Simulation summary

1T-lithium titanium disulfide by r2SCAN+rVV10 => volume 15.9 Å3/atom; vs experiment: volume = 16.03 Å³/atom (diffraction)